DFT results

V$_{12}$Ge$_{3}$P [Pmmm] | r²SCAN | volume: 13.0 Å³/atom
NdCo9Ga4 [I4/mcm, tetragonal] | r²SCAN | volume: 13.4 Å³/atom
RbCu3S2 [C2/m] | HSEsol | volume: 18.3 Å³/atom
Ba$_{16}$PbMn$_{7}$I$_{48}$ [P$\bar{1}$] | r2SCAN+U+rVV10 | volume: 40.3 Å³/atom
CaAl(HPO$_{4}$)(PO$_{4}$)·2H$_{2}$O [P2$_{1}$] | r2SCAN+rVV10 | volume: 10.8 Å³/atom
SmZnGa [P63/mmc] | r²SCAN | volume: 21.1 Å³/atom
HfSe$_{2}$S [P2$_{1}$/m] | r2SCAN+rVV10 | volume: 22.3 Å³/atom
Tl$_{2}$ZrS$_{3}$ [P2$_{1}$/m] | r2SCAN+rVV10 | volume: 25.3 Å³/atom [measured: volume = 25.30 Å³/atom (293 K, diffraction)]
Na$_{2}$Sc$_{3}$Te$_{6}$ [C2/m] | r²SCAN | volume: 30.9 Å³/atom
Ba$_{2}$CuO$_{2}$Cl [R$\bar{3}$m] | r2SCAN+rVV10 | volume: 24.6 Å³/atom [measured: volume = 24.99 Å³/atom (diffraction)]
2H-AuAlO2 [P63/mmc] | r2SCAN+rVV10 | volume: 11.0 Å³/atom
quaternary Heusler MnCoRhSn [F-43m] | r²SCAN | volume: 14.4 Å³/atom
tristrontium aluminate [I4/mmm] | HSE06 | volume: 12.8 Å³/atom
TiRh$_{2}$Cu [P4/mmm] | r²SCAN | volume: 13.4 Å³/atom
Ca$_{3}$(TeO$_{3}$)$_{2}$Br$_{2}$ [C2/m] | r2SCAN+rVV10 | volume: 20.3 Å³/atom
Rb24Pb7SbF48 [P1] | r²SCAN | volume: 20.3 Å³/atom
La$_{3}$In$_{5}$O$_{12}$ [Ia$\bar{3}$d], NM calculation | HSE06 | volume: 14.9 Å³/atom
LiZr2N3 [Cmcm] | r²SCAN | volume: 13.8 Å³/atom
Co3GaSn2 [P6/mmm] | r²SCAN | volume: 16.3 Å³/atom
RhGe32Si31 [P-43m] | r²SCAN | volume: 21.3 Å³/atom
LaCuI [P$\bar{3}$m1] | r2SCAN+rVV10 | volume: 30.5 Å³/atom
Ba$_{2}$Ta$_{2}$O$_{7}$ [Cmcm] | r²SCAN | volume: 14.8 Å³/atom
Na3TcN3 [P21/c] | r²SCAN | volume: 14.8 Å³/atom
Sc$_{15}$In$_{16}$HfS$_{48}$ [P1] | HSE06+D3 | volume: 22.3 Å³/atom